DFT results

BaTi4O9 (Pmmn) | PBEsol | volume per atom: 12.3 Å^3/atom
HAlSO5 (C2/c) | MACE-MPA-0 (machine-learned potential) | volume per atom: 10.2 Å^3/atom
HgB<sub>2</sub>GeO<sub>6</sub> (R-3, #148) | PET-OMAD-S (machine-learned potential) | volume per atom: 10.0 Å^3/atom
Ni<sub>5</sub>Ir (P-62m, #189), external pressure of 16 GPa | PBEsol | volume per atom: 10.5 Å^3/atom
scandium dioxide (I4<sub>1</sub>/amd, #141) | PBEsol | volume per atom: 13.7 Å^3/atom
SnCaCl<sub>4</sub> (C2/m, #12), (100) biaxial strain, ε = +2.4% | rev-vdW-DF2 | volume per atom: 29.1 Å^3/atom
AlGaPd<sub>2</sub>Sr (I-4m2, #119) | TM | volume per atom: 19.8 Å^3/atom
Ruddlesden-Popper Sr2TiO4 (I4/mmm), +1% biaxial strain in the (001) plane | CHGNet 0.3.0 (machine-learned potential) | volume per atom: 14.1 Å^3/atom [observed: unstrained Sr2TiO4 (I4/mmm): volume = 13.58 Å³/atom (diffraction)]
RuPt2NiAl4 (Cmmm), -2% biaxial strain in the (010) plane | PBEsol | volume per atom: 13.2 Å^3/atom
MgAu2F12 (P-4m2) | r²SCAN+D3(BJ) | volume per atom: 15.0 Å^3/atom
SiCl<sub>3</sub> (R-3, #148), (0001) biaxial strain, ε = -2.4% | optB88-vdW | volume per atom: 26.3 Å^3/atom
VTi<sub>2</sub>Te<sub>4</sub> (P-1, #2) | PBEsol | volume per atom: 22.6 Å^3/atom
Al<sub>2</sub>IrCoBe<sub>8</sub> (P-4m2, #115) | PBEsol | volume per atom: 9.1 Å^3/atom
V<sub>2</sub>Zr<sub>2</sub>SSe<sub>7</sub> (P3m1, #156) | r²SCAN+D3(BJ) | volume per atom: 22.6 Å^3/atom
Ni<sub>3</sub>CoPd<sub>2</sub>Ir<sub>2</sub>Si<sub>4</sub> (Fmm2, #42) | r2SCAN | volume per atom: 12.3 Å^3/atom
VTaP<sub>2</sub>O<sub>10</sub> (P4mm, #99) | HSE06 | volume per atom: 11.8 Å^3/atom